Simulation summary

compound & space group & system & functional & remark & calculated band gap [eV] & measured \\
\hline
LaNi2SiGe & I4mm & - & LDA & - & 0.00 & - \\
Sn2BiSb3Te8 & Cm & atomically thin sheet, 1-layer-thick film & HSE06@PBE & - & 0.86 & - \\
YNbO4 (yttrium niobium oxide) & P2/c & (001) slab, 7.9 Å thick layer & PBE0@PBE & - & 6.33 & YNbO4 (C2/c): optical gap = 4.4 eV (at an unstated temperature, from Tauc plots of transmittance, on a single crystal) \\
NaBiTi2O6 (sodium bismuth titanium oxide) & C2/m & - & PBE0 & - & 4.80 & NaBiTi2O6 (alloy, R3c): band gap = 3.26 eV (diffuse reflectance) \\
LuOBiS2 & P4/nmm & sheet, 2 layers & HSE06@PBE & - & 0.92 & - \\
BiBr3 (bismuth bromide) & C2/m & - & HSE06@PBE & - & 3.42 & - \\
TiOCl & Pmmn & atomically thin sheet, 2-layer slab & r2SCAN+rVV10 & - & 0.00 & bulk TiOCl (Pmmn): band gap = 1.8 eV \\
GeSiN2 & I-42d & - & HSE & - & 0.00 & - \\
Al & Fm-3m & - & rVV10 & - & 0.00 & band gap = 0 eV (a metal, no gap) \\
rhombohedral BaTiO3 & R3m & - & GGA-PBEsol & - & 2.24 & BaTiO3 (tetragonal, P4mm): band gap = 3.3 eV \\
monoclinic ZrO2(001) surface & P21/c & 7.8 Å thick layer & HSE06@PBE & - & 5.82 & bulk ZrO2 (P21/c): band gap = 5.5 eV \\
chalcopyrite AgAlTe2(110) surface & - & 8.8 Å thick layer & HSE06@PBE & - & 2.10 & bulk AgAlTe2 (chalcopyrite, I-42d): band gap = 2.27 eV (300 K) \\
Mg2SSe(11-20) surface & P3m1 & 10.3 Å thick layer & HSE & - & 3.89 & - \\
ScCu2AlO4 (scandium copper aluminum oxide) & P-3m1 & - & HSEsol & - & 3.49 & - \\
NbS2 (niobium sulfide) & I41/amd & (001) slab, 9.5 Å thick layer & GGA-PBEsol & - & 0.00 & bulk NbS2 (phase not stated): band gap = 0 eV (a metal, no gap) \\
rock salt PbTe(001) surface & - & 16.1 Å thick layer & HSE & - & 1.17 & bulk PbTe (cubic, Fm-3m): band gap = 0.31 eV (298 K) \\
As2S3 & P21/c & - & r2SCAN+rVV10 & - & 1.76 & band gap = 2.6 eV (orpiment, approximate) \\
Ga2AlInO6 (gallium aluminum indium oxide) & R3 & - & HSE06@PBE & - & 4.35 & - \\
zinc blende GaAs(110) surface & - & 18.4 Å thick layer & GGA-PBE & - & 0.66 & bulk GaAs (sphalerite, F-43m): band gap = 1.43 eV (at Γ) \\
1T-SnSe2 & - & atomically thin sheet, 2-layer slab & LDA & - & 0.51 & SnSe2 (P-3m1): band gap = 1.0 eV (n-type) \\
In3AlP4 (indium aluminum phosphide) & I-42m & - & HSE06@PBE & - & 2.00 & In3AlP4 (alloy, P63mc): band gap = 2.05 eV (nanostructure, 300 K, cathodoluminescence) \\
Sn4Se5S3 & Cm & - & HSE06@PBE & - & 1.21 & - \\
Ruddlesden–Popper Cs2CdCl4(100) surface & I4/mmm & 10.8 Å thick layer & HSE & - & 4.43 & Cs2CdCl4 (Ruddlesden-Popper n=1, I4/mmm): optical gap = 4.91 eV (nanostructure, 11 nm, diffuse reflectance UV-vis) \\
Cs4HfZrI8Br4 & C2/m & - & GGA-PBE & - & 1.72 & - \\
Al2O3 (aluminum oxide) & R3m & (11-20) slab, 4.5 Å thick layer & LDA & - & 2.81 & bulk Al2O3 (α (sapphire), R-3c): band gap = 8.8 eV \\
intermetallic Ir2Al9(001) surface & P21/c & 13.1 Å thick layer & RPBE & - & 0.00 & - \\
Al2CS & R3m & - & PBE0@PBE & - & 2.45 & - \\
SrHfTaNbO8 & Cm & - & HSE06@PBE & - & 4.97 & - \\
rutile GeO2 & P42/mnm & (001) surface, 7.3 Å film & HSE06@PBE & - & 2.01 & bulk GeO2 (rutile, P42/mnm): band gap = 4.68 eV \\
Ba2H3NO6 & P-62m & - & HSE06@PBE & - & 4.76 & - \\
MoPtS3Se & Pm & atomically thin sheet, 3-layer slab & r2SCAN+rVV10 & doubtful: the gap is so narrow that the bands may be crossed or inverted & 0.13 & - \\
FeTi2S4 & C2/m & (001) surface, 15.2 Å film & vdW-DF-C09 & - & 0.00 & - \\